[DFT (LDA)] Cd3ZnS4 in P-43m: formation enthalpy = -0.73 eV per atom
[AM05+U] ZnCN2 in #122, at a pressure of 2 GPa: calculated bandgap energy = 3.88 eV [experiment: ZnCN2 (I-42d) at ambient pressure: band gap 4.32 eV (indirect gap)]
[DFT-PBEsol] CaSr3S4 in P4/mmm, +1.5% biaxial strain in the (100) plane: cell volume per atom = 26.1 Å³/atom
[DFT-PBEsol] In5AlSb4As2 in #156: lowest Γ-point phonon frequency excluding acoustic modes (imaginary reported as negative) = 23.23 cm^-1
[DD-r2SCANH] Cs2ZnO2 in #139: calculated bandgap energy = 4.87 eV
[DFT-r2SCAN] PtPd in #187: cell volume per atom = 15.2 Å³/atom
[DFT-PBEsol] ScNi in Pm-3m: electronic density of states near the Fermi level (within about 0.2 eV) = 0.667 states/eV per atom, average electron speed at the Fermi level = 5.863 10⁵ m/s
[DFT-r2SCAN] Pt2AuCu in #99: lattice constant a = 2.781 Å, c = 7.693 Å, density ρ = 18.16 g/cm³, average nearest-neighbor distance = 2.681 Å
[DFT-r2SCAN] NiSi in #74, in the unit cell of NiAl (remark: doubtful: it relaxed to a cell whose proportions differ from the given one's by over 8%): calculated bandgap energy = 0.00 eV [experiment: unstrained NiSi (Pnma): band gap 0 eV (metallic, no gap)]
[DFT (LDA)] Mg2Zn4S2TeSe3 in #5 (remark: doubtful: it includes the strain energy of another functional's geometry): formation enthalpy = -0.86 eV per atom
[PBEsol+U+D4] BaMgOS in #186: mh* (harmonic average over directions) = 2.744 m₀, Voigt–Reuss–Hill shear modulus = 25.19 GPa, polycrystalline Young's modulus (Hill) = 66.34 GPa, elastic modulus C11 = 95.30 GPa, elastic modulus C12 = 49.86 GPa
[DFT-PBEsol] SrCaNiGa in R3m: Debye temperature ΘD from the average sound velocity = 153.0 K
[DFT-HSE06] ZrTa2VSi2 in #8: electronic density of states near the Fermi level (within about 0.2 eV) = 0.546 states/eV per atom
[DFT-r2SCAN] wurtzite GaN: lattice thermal conductivity at 300 K, averaged over x, y and z = 232.1 W m⁻¹ K⁻¹, κ_lat ⊥ c at 300 K = 234.4 W m⁻¹ K⁻¹, c-axis κ_lat at 300 K = 227.7 W m⁻¹ K⁻¹, lattice thermal conductivity (κxx + κyy + κzz)/3 at 300 K with one isotope per element = 317.6 W m⁻¹ K⁻¹ [experiment: thermal conductivity 2 W/(cm K) (wurtzite), thermal conductivity 2 W/(cm K), or 200 W/(m K) (single crystal, 1e+18 carriers per cm³, in the basal plane, 298 K, n-type, laser flash), thermal conductivity 200 W/(m K) (along c)]
[MACE-MPA-0 (machine-learned potential)] Cd3In3P3SeS2 in #8: vt (polycrystal) = 2.078 km/s, Debye temperature ΘD from the average sound velocity = 232.0 K
[DFT-r2SCAN] InAlSb2 in P-4m2, +2% biaxial strain in the (001) plane: E_strain = 5.755 meV atom⁻¹, mean in-plane stress (negative in compression) = 1.396 GPa